Simulation summary

According to PET-OMAD-S (machine-learned potential), SnSi5 (Imm2) (remark: without LO-TO splitting) has a top zone-centre optical mode of 487 cm⁻¹.
According to DFT-PBEsol, HfMoN2 (P-6m2) (biaxially strained by -1% in the (0001) plane) (remark: without LO-TO splitting) has a top zone-centre optical mode of 530 cm⁻¹.
According to DFT (LDA), In3GaSe3S (P3m1) (biaxially strained by +1.6% in the (0001) plane) (remark: without LO-TO splitting) has a top zone-centre optical mode of 274 cm⁻¹.
According to DFT-PBE, NaNbS2 (P63/mmc) (biaxially strained by -3.6% in the (10-10) plane) (remark: without LO-TO splitting) has a top zone-centre optical mode of 423 cm⁻¹.
At the PET-OMat-S+D3(BJ) (machine-learned potential) level, CuInF4 (C2/m) (remark: without LO-TO splitting) shows a top zone-centre optical mode of 454 cm⁻¹.
According to DFT-PBEsol, Ca3NBi (Pm-3m) (in the Sr3NBi lattice) (remark: without LO-TO splitting) has a top zone-centre optical mode of 242 cm⁻¹.
According to MACE-MPA-0 (machine-learned potential), Ti4Cr4CN7 (Amm2) (remark: without LO-TO splitting) has a top zone-centre optical mode of 511 cm⁻¹.
At the DFT (r2SCAN) level, CdHg2Te3 (C2) (+3% uniaxial strain along [100]) (remark: without LO-TO splitting) shows a top zone-centre optical mode of 179 cm⁻¹.
At the SevenNet-l3i5 (machine-learned potential) level, V4CrN5 (I4/m) (remark: without LO-TO splitting) shows a top zone-centre optical mode of 687 cm⁻¹.
At the r²SCAN+D4 level, Zn4SeS3 (P-43m) (remark: without LO-TO splitting) shows a top zone-centre optical mode of 317 cm⁻¹.
At the DFT-PBEsol level, InGaAs2 (P3m1) (biaxially strained by -0.75% in the (11-20) plane) (remark: without LO-TO splitting) shows a top zone-centre optical mode of 253 cm⁻¹.
At the r²SCAN+D3(BJ) level, tetragonal AgI (P4/nmm) (biaxially strained by +3% in the (001) plane) (remark: without LO-TO splitting) shows a top zone-centre optical mode of 116 cm⁻¹. When AgI (P63mc) is measured, the highest zone-centre phonon is 112 cm⁻¹ (nanostructure, Raman scattering).
According to PET-OMat-S (machine-learned potential), hcp Pb (P63/mmc) (remark: without LO-TO splitting) has a top zone-centre optical mode of 56 cm⁻¹.
At the DFT-PBE level, zinc-blende ZnS (F-43m) (at 4 GPa) (remark: without LO-TO splitting) shows a top zone-centre optical mode of 287 cm⁻¹. In experiments on ZnS (F-43m) at ambient pressure, the highest zone-centre phonon is 277 cm⁻¹ (Raman scattering at room temperature).
At the PET-MAD-S 1.6 (machine-learned potential) level, CdS2 (Pa-3) (in the ZnS2 lattice) (remark: without LO-TO splitting) shows a top zone-centre optical mode of 580 cm⁻¹.
According to PET-OMat-S (machine-learned potential), MoSiC2 (P3m1) (remark: without LO-TO splitting) has a top zone-centre optical mode of 778 cm⁻¹.
At the PET-MAD-S 1.6 (machine-learned potential) level, WGe2 (I4/mmm) (1.5 GPa) (remark: without LO-TO splitting) shows a top zone-centre optical mode of 268 cm⁻¹.
According to DFT-PBE, Mg7ZnO8 (P2/m) (+3% biaxial strain in (010), no Poisson relaxation) (remark: without LO-TO splitting) has a top zone-centre optical mode of 604 cm⁻¹.
According to PET-OMat-S (machine-learned potential), SrNaIn2 (Fm-3m) (-2.4% [110] uniaxial strain) (remark: without LO-TO splitting) has a top zone-centre optical mode of 151 cm⁻¹.
At the PET-OMat-S (machine-learned potential) level, TaNb4N5 (P-6m2) (remark: without LO-TO splitting) shows a top zone-centre optical mode of 650 cm⁻¹.
At the MACE-MPA-0 (machine-learned potential) level, MnFe2CoPd8 (Pmm2) (remark: without LO-TO splitting) shows a top zone-centre optical mode of 208 cm⁻¹.
At the rigid-ion Morse (force field) level, Mg2ZrTiO6 (P4/mmm) (remark: without LO-TO splitting) shows a top zone-centre optical mode of 1056 cm⁻¹.
At the PBE+D3(BJ) level, NbPtS2Se2 (P2/m) (remark: without LO-TO splitting) shows a top zone-centre optical mode of 317 cm⁻¹.
According to DFT (LDA), SbBN2 (P-3m1) (remark: without LO-TO splitting) has a top zone-centre optical mode of 761 cm⁻¹.
According to PBE+D3(BJ), Sb2Te3 (R-3m) (biaxially strained by -0.5% in the (0001) plane) (remark: without LO-TO splitting) has a top zone-centre optical mode of 170 cm⁻¹. Experimentally, unstrained Sb2Te3 (rhombohedral, R-3m) has a highest zone-centre phonon of 165 cm⁻¹ (Raman spectroscopy).
According to PET-OMat-S (machine-learned potential), CuMnV2S7 (C2) (remark: without LO-TO splitting) has a top zone-centre optical mode of 416 cm⁻¹.
At the EAM (force field) level, ZrTi2 (P6/mmm) (biaxially strained by +1% in the (0001) plane) (remark: without LO-TO splitting) shows a top zone-centre optical mode of 260 cm⁻¹.
According to MACE-MPA-0+D3(BJ) (machine-learned potential), InGaSSe (P-6m2) (at 2 GPa) (remark: without LO-TO splitting) has a top zone-centre optical mode of 315 cm⁻¹.
At the DFT-PBEsol level, Na2SiBrI5 (I4mm) (remark: without LO-TO splitting) shows a top zone-centre optical mode of 338 cm⁻¹.
According to DFT-PBE, Cs2HfCl6 (Fm-3m) (remark: without LO-TO splitting) has a top zone-centre optical mode of 315 cm⁻¹.
At the DFT-PBEsol level, kyawthuite (BiSbO4) (+2% biaxial strain in (001), no Poisson relaxation) (remark: without LO-TO splitting) shows a top zone-centre optical mode of 719 cm⁻¹. Experiment gives unstrained BiSbO4 (C2/c) a highest zone-centre phonon of 783 cm⁻¹ (powder, Raman).
According to PET-OMAD-S (machine-learned potential), In5Ga3N8 (P-4) (remark: without LO-TO splitting) has a top zone-centre optical mode of 632 cm⁻¹.